* MoPt2-type VPt₂ in Immm, no. 71: GGA-PBE magnetic moment 0.00 μB/atom
* Cs₂ZnGe₃S₈ in P2₁/c, no. 14: MS2 (remark: it relaxed far from the starting structure) volume 29.2 Å³/atom [lab value: volume 27.55 Å³/atom (293 K, diffraction)]
* KPb₂Cl₅ in P2₁/c, no. 14: optB88-vdW (remark: it relaxed far from the starting structure) elastic constant C33 39.6 GPa, elastic constant C44 13.0 GPa, elastic constant C66 16.4 GPa
* inverse spinel NiFe₂O₄ in Imma, no. 74: revPBE isotropic shear modulus 60.2 GPa, isotropic Young's modulus 161 GPa, isotropic Poisson's ratio 0.336 [lab value: NiFe2O4 (Fd-3m): shear modulus 73.4 GPa (polycrystal, 298 K), Young's modulus 180 GPa, Poisson's ratio 0.327 (polycrystal, 298 K)]
* CoF2 in P42/mnm: revPBE+D3 (remark: D3 may have made this false) bulk modulus 99 GPa [lab value: bulk modulus 110.41 GPa (rutile, 298 K, adiabatic, Hill average from single-crystal elastic constants, ultrasonic pulse)]
* USi₂ in I4₁/amd, no. 141: HSEsol volume 18.4 Å³/atom [lab value: volume 18.14 Å³/atom (diffraction)]
* Li₃BO₃ in P2₁/c, no. 14: r²SCANh computed band gap 7.08 eV
* beta-Ti₃Au in Pm3̄n, no. 223: MS2 spin moment of Ti 0.00 μB
* rock-salt GdAs: B3LYP formation energy -1.72 eV/atom [lab value: formation enthalpy -74.4 kcal/mol (NaCl structure)]
* PbCrO4 in P21/c: BLYP lattice constant a 7.099 Å, lattice constant b 8.140 Å, lattice constant c 8.810 Å, cell angle β 127.11 degrees [lab value: b = 7.406 Å (4.5 K, time-of-flight neutron powder diffraction, on the paper's own axes)]
* CsCl-type TmCd in Pm3̄m, no. 221: optB86b-vdW formation energy -0.33 eV/atom
* Zr₂Ag in I4/mmm, no. 139: revPBE lattice constant a 3.276 Å, lattice constant c 12.239 Å [lab value: a = 3.253 Å (C11b)]
* xenotime TbPO₄: r²SCAN0 (remark: of the electrons alone, at long wavelengths) refractive index 1.71, birefringence 0.0895 [lab value: refractive index 1.677 (at 589 nm, in the basal plane)]
* rock-salt EuSe: r²SCAN+rVV10 formation energy -2.35 eV/atom [lab value: formation enthalpy -392.4 kJ/mol (rock-salt, 298 K)]
* perovskite NdScO₃: HSE (remark: 4f levels left out) computed band gap 6.17 eV [lab value: NdScO3 (Pnma): band gap 5.52 eV (film, ellipsometry)]
* Ce₃Ga₃Ge₂O₁₀S₃ in P6̄2c, no. 190: r²SCAN+rVV10 spin moment of Ce 0.93 μB
* alpha-InCl in P213, on the r2SCAN+rVV10 structure: PBE0 computed band gap 3.25 eV
* B2 NiGa in Pm-3m: DFT-LDA lattice constant a 2.841 Å [lab value: a = 2.88 Å (CsCl type)]
* CeRhAs in Pnma, no. 62: BLYP spin moment of Ce 0.00 μB
* zinc-blende BP in F-43m, on the r2SCAN structure: PBE0 computed band gap 2.64 eV [lab value: band gap 2.2 eV (powder, optical spectroscopy)]
* CsGdCdSe₃ in Cmcm, no. 63: PBE+D3 formation energy -1.38 eV/atom
* BiMn₂O₅ in Pbam, no. 55: GGA-PBE computed least direct gap 0.91 eV [lab value: band gap 1.2 eV (approximate value)]
* cubic double perovskite Ba₂ZnWO₆: HSE06, corrected for spin-orbit coupling computed band gap 4.55 eV
* ZrTe₃O₈ in Ia3̄, no. 206: HSE06, corrected for spin-orbit coupling computed band gap 5.00 eV
* D03 Mn₃Si: HSE06+D3 spin moment of Mn 4.09 μB [lab value: ordered moment 1.72 μB (D0_3, for Mn, 4.2 K, C site)]
* Mn₂Mo₃O₈ in P6₃mc, no. 186: DFT-LDA magnetic moment 0.00 μB/atom
* KOs₂O₆ in Fd3̄m, no. 227: B3LYP volume 14.6 Å³/atom [lab value: volume 14.25 Å³/atom (diffraction)]
* TaCl₃ in C2/m, no. 12: RPBE magnetic moment 0.00 μB/atom
* cubic Ag₂MoO₄: HSE06+D3 (remark: D3 may have made this false) highest phonon at Γ with LO-TO splitting 925 cm⁻¹
* rock-salt TmAs in Fm-3m: r²SCANh formation energy -1.82 eV/atom [lab value: formation enthalpy -72.8 kcal/mol (NaCl structure)]
* ilmenite (FeTiO₃): revPBE+D3 formation energy -2.12 eV/atom [lab value: formation enthalpy -1232 kJ/mol (ilmenite, 298 K)]
* huntite-type GdFe₃(BO₃)₄: revPBE+D3 (remark: D3 may have made this false) lattice constant a 9.634 Å, lattice constant c 7.621 Å [lab value: a = 9.52, c = 7.544 Å (trigonal huntite type, single crystal, 293 K, hexagonal setting, single-crystal X-ray diffraction)]